| Formula | Space group | Case | Functional | Remark | Result | experiment |
|---|---|---|---|---|---|---|
| Cu₂O | Pn3̄m | - | PBEsol | - | volume 13 A^3/atom | volume = 12.96 Å³/atom (diffraction) |
| Pt₉Pd₃Sc₂Mg₂ | Cm | Cm configuration, 33% heteroatomic pairs | r2SCAN+SOC | doubtful: it includes the strain energy of another functional's geometry | E_form -0.8 eV atom⁻¹ | - |
| ZnKRbS | F4̄3m | - | AM05+U | without LO-TO splitting | highest optical phonon frequency at Γ 116 cm⁻¹ | - |
| FeOsSrSe₆ | P3̄1m | - | mBEEF | not the ground state; doubtful: it includes the strain energy of another functional's geometry | E_form -0.3 eV atom⁻¹ | - |
| Ga₂MnNiZn₄ | P4/mmm | - | SevenNet-l3i5 (machine-learned potential) | not the ground state | frequency of the lowest Γ-point optical mode (negative values denote imaginary frequencies) -59.91 cm⁻¹ | - |
| C15 ZrCo2 | Fd-3m | - | HSE06 | without LO-TO splitting | highest optical phonon frequency at Γ 315 cm⁻¹ | - |
| Ni3In | P63/mmc | -0.8% uniaxial strain along [0001] | r²SCAN | - | strain averaged over the two transverse directions 0.246 % | - |
| Mn₃TeO₆ | R3̄ | - | LDA+SOC | - | maximum local spin moment 4.400 μB; maximum on-site orbital magnetic moment (absolute value) 0.002 μB | - |
| Pt₂Fe₅ | C2/m | - | PBEsol+SOC | - | net magnetic moment μ 2.0 μB/atom | - |
| CsSbTe₂ | R3m | - | PBEsol | doubtful | low-frequency dielectric constant 34 | - |
| ZnSnPbSe₃ | I4mm | - | HSEsol | - | DOS within ~0.2 eV of E_F 0.072 states/eV per atom | - |
| o-HfO₂ | Pca2₁ | uniaxial ε_[001] = -2.25%, ε_⊥ = 0 | PBEsol | - | CBM effective mass 1.65 m_e | - |
| HfPtCuIn | P4222 | - | r²SCAN | - | mass density 13.06 g/cc; mean distance to the closest neighbouring atom 2.769 angstrom; length of lattice vector a 6.572 angstrom; c lattice constant 6.499 angstrom | - |
| Zn₂SrK₂S₄ | C2/m | - | GW (G₀W₀@PBE) | - | calculated smallest direct gap 3.684 eV | - |
| MnSrTeO₆ | P312 | - | TASK | - | CBM effective mass 2.22 m_e | - |
| Al₂Ag₃Co₂ | C2/m | -2.4% (001) biaxial strain, out-of-plane dimension fixed | MACE-MPA-0 (machine-learned potential) | - | strain energy 14.11 meV/atom; direction-averaged in-plane stress σ_ip (positive for tension) -6.944 GPa | - |
| AlPt₂Ti | P4/mmm | under biaxial strain of -3% in the (001) plane | PET-MAD-S 1.6 (machine-learned potential) | - | frequency of the lowest Γ-point optical mode (negative values denote imaginary frequencies) 74.99 cm⁻¹ | - |
| Bi₂CuKO₂Se₂ | P4̄m2 | - | MACE-MPA-0 (machine-learned potential) | - | E_form -0.6 eV atom⁻¹ | - |
| Ba₂OSe | P4/nmm | - | SevenNet-0 (machine-learned potential) | - | E_form -2.3 eV atom⁻¹ | - |
| IrLaMgGe₂ | I4̄m2 | - | HSEsol | - | calculated band gap 0.0 eV | - |
| RbK4CuAs2 | R-3m | - | MACE-MPA-0 (machine-learned potential) | - | volume 32 A^3/atom | - |
| GaCrB₂O₆ | R3̄ | under uniaxial strain of +2.25% in the [0001] direction | PBEsol | - | maximum local spin moment 2.811 μB; magnetocrystalline anisotropy per atom (positive favours an easy axis over an easy plane) -0.010 meV/atom; volumetric magnetocrystalline anisotropy K_mc (positive for easy axis, negative for easy plane) -0.181 MJ/m³; orbital moment m_orb of the most strongly magnetic element -0.031 μB; strain energy 2.731 meV/atom; uniaxial stress σ (positive in tension) 4.758 GPa | - |
| Pt₂NbS₄Te₂ | C2/m | - | HSE06+D3(BJ) | - | calculated band gap 0.0 eV | - |
| RuSrSe₃ | Pnma | - | PBEsol | - | calculated band gap 0.0 eV | - |